Simulation summary

- Sc2Ge2Te5 (space group P-3m1), neutral tellurium vacancy (V_Te) (next to 3 Sc), supercell size: 36 atoms, reference: pure elements: MACE-MPA-0 (machine-learned potential) (remark: doubtful: it includes the strain energy of another functional's geometry) ΔEf 2.2 eV
- GeCSi10 (space group Cm): DFT (LDA) volume 18 Å³ per atom
- ordered NbSe1.25S0.75, two-dimensional crystal: SevenNet-0 (machine-learned potential) (remark: doubtful: the cell and its end members may not have kept one structure) alloy formation energy referenced to the corresponding NbS2 and NbSe2 sheets -3.061 meV per atom
- Al2Ga5PAs6 (space group Cm): DFT-PBEsol a-axis length 6.902 angstrom, b lattice parameter 3.984 angstrom, c-axis length 22.89 angstrom
- wurtzite gallium arsenide (11-20), 4.0 Å thick layer: HSE06@PBE computed band gap 2.4 eV; vs experiment: bulk GaAs (zincblende, F-43m): band gap = 1.42 eV (300 K, spectroscopic ellipsometry)
- GaCuSSe (space group Cc): DFT-PBEsol (remark: without LO-TO splitting) highest-frequency Γ mode without LO–TO splitting 335 1/cm
- WSiC2 (11-20) (space group P3m1), 9.3 Å thick layer: DFT-PBE (remark: doubtful: it includes the strain energy of another functional's geometry) specific surface energy 2.1 J/m^2
- ordered Si0.875Ge0.125 (space group R3): DFT (r2SCAN) ΔE_mix vs. R-3 Ge and R-3 Si 5.370 meV per atom
- BaSr2Ti3O9 (space group P-3m1), neutral Ti vacancy (site 1 of 2), 30-atom cell, from the pure elements: DFT (LDA) (remark: doubtful: it includes the strain energy of another functional's geometry) ΔEf 15.9 eV
- ordered HfSe1.5Te0.5 (space group P3m1), arsenic-for-selenium substitution (As_Se) (site 2 of 3), substitution level 1/12: vdW-DF2 density of states within about 0.4 eV of the Fermi energy 0.214 states/eV per atom
- Rh4CdZnO8 (space group F-43m): SevenNet-l3i5 (machine-learned potential) Hill shear modulus 29.23 GPa, VRH-averaged elastic modulus E 82.75 GPa, highest phonon frequency at q = 0 for the cell used in the calculation 601.7 1/cm, excess enthalpy over a mechanical mixture of Fd-3m ZnRh2O4 and Fd-3m CdRh2O4 14.7 meV per atom, polycrystalline Poisson's ratio ν (Hill average) 0.415, longitudinal sound speed in the polycrystalline material 5.384 km/s
- potassium tetrafluorogallate (KGaF4) (space group I-4m2): PET-MAD-S 1.6 (machine-learned potential) Hill shear modulus 15.23 GPa, VRH-averaged elastic modulus E 38.75 GPa, stiffness matrix element C11 56.23 GPa, stiffness matrix element C12 20.03 GPa, stiffness matrix element C13 17.04 GPa, stiffness matrix element C33 38.87 GPa
- ordered Hf0.5Zr0.5Si (space group Pmn21): PET-OMAD-S (machine-learned potential) compression modulus 140 GPa
- ordered Si0.5Ge0.5 (11-20) (space group R-3m), film thickness: 7.9 Å, termination: H: DFT (LDA) computed direct band gap 1.117 eV
- Ti2Nb3HfC6 (space group C2/m): DFT (LDA) computed band gap 0.0 eV
- Mg2CdZnO4 (space group P4mm), (110) surface, 4.4 Å film: DFT-PBE computed direct band gap 1.744 eV
- NbTaCN (100) (space group Imm2), 4.5 Å thick layer: DFT-PBEsol work function 3.8 eV
- Zn3SSeTe (space group P3m1): DFT-PBEsol computed band gap 0.2 eV
- Au2Ag3Eu (space group Cmmm): DFT (r2SCAN) net magnetic moment μ 1.2 μB per atom
- ordered CdSe0.5Te0.5 (11-20) (space group R3m), 8.9 Å thick layer: DFT-PBEsol mean nearest-neighbor separation 2.635 angstrom, slab thickness d between the centres of the outermost atoms 7.467 angstrom, smallest interatomic separation 2.579 angstrom
- SnSi2Ge3 (space group Imm2), (010) surface, 18.2 Å film, hydrogen-capped: DFT-PBEsol ionisation energy 4.1 eV
- Y2ScInN4 (space group R3m), neutral Y vacancy (site 1 of 2), 32-atom cell: DFT-PBE average outward movement of the atoms coordinating the defect site 0.149 angstrom, maximum atomic displacement in the host lattice 0.173 angstrom
- rutile iridium oxide, tantalum-for-iridium substitution (Ta_Ir), substitution level 1/8: DFT (LDA) (remark: doubtful: it includes the strain energy of another functional's geometry) substitution energy E_sub -5.8 eV
- ordered Ta1.5Nb0.5O5 (space group Amm2): WC computed largest spacing between adjacent energy levels near the Fermi level 2.704 eV, computed energy gap between occupied and unoccupied states 2.704 eV